Simulation summary

hafnium germanate (HfGeO4) (P-421m) by r²SCAN → calculated E_g (direct) 3.264 eV
BN (F-43m), -3% uniaxial strain along [111] by LDA → calculated E_g (direct) 8.522 eV; vs experiment: BN (hexagonal (layered), P63/mmc): smallest direct gap 6.42 eV (film, 300 K, photocurrent excitation spectroscopy)
LuGaO3 (R3c) by HSE06@PBE → calculated E_g (direct) 5.740 eV
K3Sb2Cl9 (P321) by HSE06@PBE → calculated E_g (direct) 3.393 eV
CdSiO3 (R32), on the lattice of ZnSiO3 by WC → calculated E_g (direct) 3.012 eV; vs experiment: unstrained CdSiO3 (P21/c): band gap 5.1 eV (powder, 10 K, synchrotron UV-VUV luminescence excitation edge)
Y2Mg3As4 (P-43m) by HSE06@PBE → calculated E_g (direct) 2.392 eV
HgZnSeTe (R3m) by r²SCAN+D3(BJ) (remark: doubtful: the gap is so narrow that the bands may be crossed or inverted) → calculated E_g (direct) 0.033 eV
Mo2W2S7Te (P3m1) by HSE06@PBE → calculated E_g (direct) 1.609 eV
BaSr2Ti3O9 (P-3m1) by HSE → calculated E_g (direct) 3.478 eV
Na2K2OI2 (I4/mmm), +3.6% (001) biaxial strain, out-of-plane dimension fixed by optB88-vdW → calculated E_g (direct) 1.420 eV
SnPSe3 (P21/c) by HSEsol → calculated E_g (direct) 2.063 eV; vs experiment: band gap 1.73 eV (single crystal)
Cd3F2Br2Cl2 (Fmmm), uniaxial strain ∥ [010]: +2%, transverse dimensions constant by HSE06@PBE → calculated E_g (direct) 3.440 eV
Pb2ZrTiO6 (P4mm), -0.75% uniaxial strain along [100] by GGA-PBE → calculated E_g (direct) 1.999 eV
2H-gallium arsenide by HSE → calculated E_g (direct) 1.406 eV; vs experiment: GaAs (sphalerite, F-43m): band gap 1.42 eV (298 K)
Hf2GeSiO8 (Pm), strained +3% in shear between [001] and [010] by HSE06@PBE → calculated E_g (direct) 4.462 eV
wurtzite ZnSe (P63mc), +3% biaxial strain in the (0001) plane, other dimensions held by HSE06@PBE → calculated E_g (direct) 2.131 eV; vs experiment: unstrained ZnSe (wurtzite, P63mc): band gap 2.79 eV (0 K)
Li2ClBr (R-3m), +0.75% shear strain between [1-100] and [0001] by HSE06@PBE → calculated E_g (direct) 6.112 eV
InY2N3 (I4/mmm) by GGA-PBE → calculated E_g (direct) 0.857 eV
AlGaSb2 (P-4m2), (001) plane strained biaxially by -2% by GGA-PBE → calculated E_g (direct) 0.424 eV
sodium thioantimonate (Na3SbS4) (I-43m), uniaxial strain ∥ [111]: +2%, transverse dimensions constant by GW (G₀W₀@PBE) → calculated E_g (direct) 3.422 eV
aluminum niobate (AlNbO4) (Cmmm), (010) plane strained biaxially by +0.8% by GW (G₀W₀@PBE) → calculated E_g (direct) 2.904 eV
Sn3MgO4 (Amm2) by LDA → calculated E_g (direct) 1.951 eV
YIn2AlN4 (P2/m) by GW (G₀W₀@PBEsol) → calculated E_g (direct) 1.553 eV
GaSc5Y2N8 (P4/mmm) by HSE → calculated E_g (direct) 1.133 eV
Cu2SrO2 (I41/amd) by SCAN → calculated E_g (direct) 2.063 eV; vs experiment: band gap 3.3 eV (tetragonal, direct)
Sn3GeSi2N8 (Pm), (001) plane strained biaxially by +1.5% by HSE06@PBE → calculated E_g (direct) 2.715 eV
stishovite (silica) (P42/mnm), strained +2.25% in shear between [001] and [110] by GW (G₀W₀@LDA) → calculated E_g (direct) 8.254 eV; vs experiment: unstrained SiO2 (P42/mnm): optical gap 8.75 eV (single crystal, 290 K, optical absorption threshold)
hafnium silicate (HfSiO4) (Cmmm) by HSEsol → calculated E_g (direct) 3.461 eV
In3ScAl2N6 (C2) by GGA-PBEsol → calculated E_g (direct) 2.038 eV
Hf2ZrTiO8 (C222) by HSE → calculated E_g (direct) 4.639 eV
H-LaBO3 (P21/m), +1% uniaxial strain along [001] by HSE → calculated E_g (direct) 6.527 eV
Ta2ScYO8 (P2) by HSEsol → calculated E_g (direct) 5.768 eV